Calculated properties

chalcopyrite AgAlSe2 (I-42d) by GGA-PBEsol => bulk modulus 62 GPa
Ir2RhCu (Pmm2, #25) by r²SCAN => resistivity at 300 K 13.2 μΩ cm
Au5InF8 (I-4m2, #119) by r²SCAN => lowest optical phonon at the zone centre (negative if imaginary) -56.27 cm⁻¹
Ba2GeSe4 (Ama2, #40) by SevenNet-0 (machine-learned potential) => volume 33.8 Å³ per atom [experiment: Ba2GeSe4 (P21/m): volume = 30.72 Å³/atom (diffraction)]
hexagonal zirconium(II) oxide (P-62m, #189) by r²SCAN => energy of formation -2.91 eV per atom
TlGa2AlAs4 (I-42m, #121) by GFN1-xTB (tight binding) (remark: without LO-TO splitting) => top optical phonon 349 cm⁻¹
MoPtO4 (I4_1md, #109) by HSE => volume 10.9 Å³ per atom
zinc-blende cadmium monosulfide (F-43m, #216), uniaxial [001] strain of +1% by LAK => volume 26.6 Å³ per atom [experiment: unstrained CdS (F-43m): volume = 24.81 Å³/atom (diffraction)]
Cs3AuBr2 (Immm, #71) by evGW0@PBEsol => calculated band gap 5.56 eV
chalcopyrite MgSiP2 (I-42d), +3% uniaxial strain along [100] by M06-SX => calculated smallest direct gap 1.866 eV [experiment: unstrained MgSiP2 (chalcopyrite, I-42d): band gap = 2.03 eV]
ordered MgSe0.4Te0.6 (I-4m2, #119) by PET-OMAD-S (machine-learned potential) => energy of formation -0.97 eV per atom
Co4ZrTaSi4 (Cmmm), +0.8% biaxial strain in the (001) plane by r2SCAN+SOC => volume 13.0 Å³ per atom
TiGeN2O (Cc, #9) by HSE => mean electron mass 1.97 electron masses
PdIn (Pnma, #62) by r²SCAN => volume 18.2 Å³ per atom
Ga2STe2 (Imm2) by r²SCAN => calculated band gap 1.84 eV
Ti3WZn2 (P4/mmm, #123), same cell size and shape as Ti3WAl2 by HISS => calculated band gap 0.00 eV
TaMnCoAl (F-43m, #216) by GW (G0W0@HSE06) => calculated smallest direct gap 0.794 eV
PdAg (P-6m2) by r²SCAN => density of states within about 0.2 eV of the Fermi level 0.450 states/eV per atom, mean Fermi velocity 6.894 10⁵ m/s, Drude plasma energy (mean over directions) 6.437 eV, Drude plasma energy (in the basal plane) 6.602 eV, Drude plasma energy (along c) 6.094 eV, resistivity times mean free path, ρλ (mean over directions) 9.337 10⁻¹⁶ Ω m²
Ca2Mg3Cu (R-3m, #166) by OFR2 => volume 24.3 Å³ per atom
GeSbF5 (C2/c, #15) by GGA-PBEsol => bulk modulus 25 GPa
211 MAX phase Ta2AlC by rev-vdW-DF2 => calculated band gap 0.00 eV [experiment: band gap = 0 eV (211 MAX phase, a metal, no gap)]
Sc3In2AlN6 (P2/m, #10) by LDA => calculated band gap 0.86 eV
Cu2ZnI4 (I-42m), -1% uniaxial strain along [100] by GGA-PBEsol => energy relative to the unstrained cell 0.197 meV/atom, uniaxial stress, positive in tension -0.209 GPa
Ta2PtCu3 (R-3m) by EAM (force field) (remark: without LO-TO splitting) => top optical phonon 348 cm⁻¹
VCo (Pm-3m) by AM05 => calculated band gap 0.00 eV
Al2In2AsBi3 (Pmm2, #25) by LDA => shear modulus (Hill average) 23.39 GPa, Young's modulus (Hill average) 60.25 GPa, highest zone-centre vibration of the computed cell 317.6 cm⁻¹, Poisson's ratio (Hill average) 0.288, longitudinal speed of sound in a polycrystal 3.459 km/s, transverse speed of sound in a polycrystal 1.888 km/s
CsHSe (Pm, #6) by PBE0 => calculated band gap 4.15 eV
PdInSn (P63mc) by GGA-PBEsol (remark: without LO-TO splitting) => top optical phonon 165 cm⁻¹
NbVBr6 (I4/mmm, #139) by GGA-PBEsol => volume 32.7 Å³ per atom
CsVOCl4 (C2, #5) by r²SCAN (remark: doubtful) => hole mass (harmonic mean over directions) 3.951 m_e
ordered TiZnIn0.5Ga0.5 (P-6m2, #187) by GGA-PBEsol (remark: without LO-TO splitting) => top optical phonon 256 cm⁻¹
InPt2Si2 (C2/m, #12) by r²SCAN => volume 17.1 Å³ per atom